Simulation summary

Within DFT-r2SCAN, Ni6InSi (space group P4/mmm) is found to have a bulk modulus K of 199 GPa. MgC20N2F28 (space group P-1) was studied in r²SCAN+rVV10, where its magnitude of the lattice energy equals 193.8 kJ mol⁻¹ and its non-dispersion-corrected lattice energy equals 48.8 kJ mol⁻¹. Within DFT-r2SCAN, a (01-111)-oriented Bi8S3 surface (space group R-3m) is found to have a r²SCAN adsorption energy E_ads of molecularly adsorbed H2 of -0.06 eV. Within r²SCAN+rVV10, U2C2Se (space group P-3m1) is found to have a shear modulus G of 73 GPa and a Young's modulus of 184 GPa. LaMgNi2 (space group Pnma) was studied in DFT-r2SCAN, where its shear modulus G equals 23 GPa and its Young's modulus equals 63 GPa. When BaZrO3 (Pm-3m) is measured, the smallest direct gap is 5.3 eV (cubic perovskite, Gamma-Gamma) and the band gap is 4.76 eV (cubic perovskite, UV-visible transmittance). cubic perovskite BaZrO3 was studied in DFT-HSE06, where its theoretical Eg (direct) equals 4.97 eV and its theoretical band gap including spin-orbit coupling equals 4.66 eV. Measurements on Zn2Te3O8 (C2/c) find a band gap of 3.75 eV (single crystal, optical absorption). zincospiroffite (Zn2Te3O8) was studied in DFT-HSE06, where its theoretical band gap Eg equals 4.68 eV. The (101) surface of ScPtGe (space group Pnma) was studied in RPBE, where its RPBE-calculated carbon adsorption energy ΔE_C* equals 2.57 eV. NeY16Hf4N20 (space group P-4) (treated as non-magnetic) was studied in DFT-r2SCAN, where its mass density equals 7.11 g/cm3, its atomization energy per atom equals 6.38 eV/atom and its electronic DOS g(EF) equals 0.153 per eV per atom. CaHf15Ti16Al16 (space group P-3m1) was studied in DFT-r2SCAN (remark: the magnetic order is undecided), where its largest local moment equals 0.53 μ_B, its μ0M equals 0.00 T, its magnitude of the spin polarization at the Fermi level equals 0.00 % and its magnetic energy difference ΔE = E_other − EFM (lowest-energy other order) equals -4 meV per magnetic atom. CdAsP (space group Pna2_1) was studied in HSE06+D3, where its theoretical Eg (direct) equals 2.35 eV, its theoretical band gap including spin-orbit coupling equals 2.00 eV, its mass density equals 4.94 g/cm3 and its decomposition energy (negative if stable) equals 40 meV per atom. Within r²SCAN+U, Sr7BiW16O48 (space group P1) is found to have a shear modulus G of 41 GPa and a Young's modulus of 107 GPa. A Rb dopant on a Ba site in Ba2Ta2O7 (space group Cmcm) was studied in r²SCAN, against HSE06's band edges, where its donor transition level below the conduction band minimum equals 3.23 eV, its acceptor ionization energy equals 1.17 eV and its depth of the deepest CTL from the closest band edge equals 1.17 eV. A neutral missing Ca atom in Ca4Ag3Sn (space group R-3m) was studied in DFT-r2SCAN, where its change in net magnetic moment per vacancy equals 0.00 μ_B. Within DFT-r2SCAN, Zr2PbC MAX phase is found to have a Wulff shape elongation of 1.09, a Wulff shape flatness of 1, a percentage area of the main crystallographic form in the equilibrium habit of 40 %, a ⟨γ⟩_Wulff of 1.57 J m⁻², an E_form (5 nm NP) of -0.559 eV/atom and a sphericity (Wulff construction) of 0.93. Ti2Nb3Mo4 (space group P-3m1) was studied in DFT-r2SCAN, where its shear modulus G equals 44 GPa and its Young's modulus equals 124 GPa. CuHgF4 (space group I4/mcm) was studied in DFT-r2SCAN, where its average volume per atom equals 12.9 A^3/atom. Within DFT-r2SCAN, a (0001)-oriented NaTlNiF6 surface (space group P-31c) is found to have a γ_surf of 0.30 J m⁻². The (20-1) surface of FeTi4S8 (space group C2/m) was studied in DFT-r2SCAN, where its work function Φ equals 4.73 eV. The (102) surface of Y2BiO2 (space group I4/mmm) was studied in r²SCAN+rVV10, where its work function Φ equals 3.66 eV. TlAsO2 (space group Pbcm) was studied in DFT-r2SCAN, where its E_f equals -1.12 eV/atom. Within DFT-r2SCAN, MnFeGa (space group P4/mmm) (elements: metals) is found to have a formation energy E_f of the most favorable swap defect between two different elements of 0.20 eV. Interstitial F in BiInO4 (space group Cmmm) was studied in DFT-r2SCAN, where its change in total magnetic moment of the cell on adding one F atom equals 0.00 μ_B. PbMn2F6 (space group P-31m) was studied in r²SCAN+U, where its mass density equals 5.12 g/cm3 and its decomposition energy (negative if stable) equals 27 meV per atom. Within DFT-r2SCAN, a (111)-oriented SrTeO4 surface (space group Pbcn) is found to have a γ_surf of 0.69 J m⁻². a (010)-oriented GdIr surface (space group Cmcm) was studied in DFT-r2SCAN (remark: on (010), O next to Gd, H to Gd and Ir), where its dissociation barrier of adsorbed H2O (r2SCAN) equals 0.05 eV and its r2SCAN transition-state energy for H2O dissociation equals -0.806 eV. Within DFT-r2SCAN, a neutral O vacancy in Bi12SiO20 (space group I23) (O-rich) is found to have a ΔEf of 3.28 eV. The H interstitial in NaAg4F5 (space group I4/m) was studied in the study of a defect (r²SCAN+rVV10, against HSE06's band edges), where its ΔEf of the defect at midgap under optimal growth conditions for its formation equals 0.45 eV. Within DFT-r2SCAN, the (310) surface of Hf3Si (space group P42/n) is found to have a γ_surf of 2.17 J m⁻². C2H2N6 (space group P2_1/c) was studied in DD-r²SCANH, where its theoretical band gap Eg equals 6.29 eV. PrCo2Ge2 (space group I4/mmm) was studied in DFT-r2SCAN, where its average volume per atom equals 16.9 A^3/atom. Within r²SCAN+rVV10, PtCd2In (space group P6_3/mmc) is found to have a mass density of 11.10 g/cm3, a decomposition energy (negative if stable) of 10 meV per atom, an atomization energy per atom of 3.22 eV/atom and an electronic DOS g(EF) of 0.24 per eV per atom.